With r2SCAN meta-GGA, we obtain for Sr3Sn5 in P-62m, No. 189 a computed band-gap energy of 0.00 eV.

With GGA-PBEsol, we obtain for KBaPtSb in Ama2, No. 40 a computed band-gap energy of 0.00 eV.

Calculations on Mn2CrCl6 in Pnnm with r2SCAN+U yield a maximum on-site magnetic moment of 4.45 Bohr magnetons, a magnetisation μ0M of 0.00 T and an energy of the lowest non-ferromagnetic order relative to the ferromagnetic state of -23 meV per magnetic atom.

With r2SCAN+U, we obtain for CoMnO2 in Pmc21, No. 26 a volume of 12.6 Å3/atom.

Measurements on KVO3 (Pbcm) find a volume of 15.87 Å³/atom (diffraction). Calculations on KVO3 in Pbcm with r2SCAN+U yield a volume of 15.7 Å3/atom.

With GGA-PBE, we obtain for ZrPtSi in Pnma, No. 62 a shear modulus of 101 GPa and a Young's modulus of 255 GPa.

With r2SCAN+U, we obtain for CoMnO2(OH)2 in Fdd2, No. 43 a largest altermagnetic band splitting of 0.47 eV, an average altermagnetic spin splitting of 0.072 eV and an energy of the lowest non-altermagnetic order relative to the lowest altermagnetic order of 0.0 meV per magnetic atom.

Experimentally, Li2Se (Fm-3m) has a formation enthalpy of -401.8 kJ/mol. With r2SCAN meta-GGA, we obtain for lithium selenide in F-43m, No. 216 an enthalpy of formation of -1.21 eV atom⁻¹.

With r2SCAN meta-GGA, we obtain for Cs2KCd3P3 in P-62m, No. 189 a total magnetic moment per atom of 0.00 μB per atom.

With GGA-PBE, we obtain for LuOI in P4/nmm a total magnetic moment per atom of 0.00 μB per atom.

With r2SCAN meta-GGA, we obtain for La2AsTe in I41/amd, No. 141 a shear modulus of 35 GPa and a Young's modulus of 90 GPa.

With DD-r2SCANH with spin-orbit coupling, we obtain for double perovskite LiBa2ReO6 in Fm-3m, No. 225 a difference between the lowest direct and fundamental band gaps (E_dir − Eg) in DD-r2SCANH of 0.05 eV.

When GdNiSn (Pnma) is measured, the volume is 20.76 Å³/atom (diffraction). With r2SCAN meta-GGA, we obtain for GdNiSn in Pnma a volume of 20.6 Å3/atom.

Calculations on RhPd3PtZn5 in R3m with r2SCAN meta-GGA yield a shear modulus of 33 GPa and a Young's modulus of 92 GPa.

With r2SCAN meta-GGA, we obtain for orthorhombic MnNiSi a shear modulus of 89 GPa and a Young's modulus of 224 GPa.

Calculations on tetragonal antiperovskite lithium hydroxide chloride with r2SCAN+rVV10 yield a calculated density of 1.96 g/cm3, an E_compound − E_competing phases of 6 meV per atom and an atomization energy per atom of 3.80 eV atom⁻¹.